Calculated properties

argutite (germania) by PBE0@PBE => computed band gap Eg 4.15 eV [expt.: band gap 4.68 eV (rutile, 10 K, optical absorption)]
B2NP (P3m1, trigonal) by RPBE => mean atomic volume 9.0 A^3/atom
NaCl-type cadmium telluride by PBE => mean atomic volume 28.6 A^3/atom [expt.: CdTe (F-43m): volume 34.01 Å³/atom (diffraction)]
marcasite-type FeSe2 (Pnnm) by HSEsol => computed band gap Eg 1.47 eV [expt.: band gap 0.9 eV]